At the r2SCAN level, NiAs-type NiBi (ε_[0001] = +2%, uniaxial) shows a lattice parameter along the a axis of 4.092 angstrom, a cell length c of 5.336 angstrom, a density of 11.49 g cm⁻³, an average nearest-neighbor distance of 2.690 angstrom, a shortest Ni nearest-neighbour distance of 2.668 angstrom and a distance from Ni to its farthest first-shell neighbor of 2.713 angstrom. As measured, unstrained NiBi (NiAs type, P63/mmc) has a = 4.072, c = 5.345 Å.
At the PET-MAD-S 1.6+D3(BJ) (machine-learned potential) level, demicheleite-(Cl) (BiSCl) in Pnma, no. 62 shows an atomic volume of 25.8 Å³ per atom. In the lab, BiSCl (Pnma) shows a volume of 25.33 Å³/atom (diffraction).
According to LDA, Al1 Gd1 N3 Sc1 in Imm2, no. 44 has a formation energy of -1.72 eV per atom.
At the LDA level, Mg3 Te4 Zn1 in Pm-3m, no. 221 shows an atomic volume of 24.2 Å³ per atom.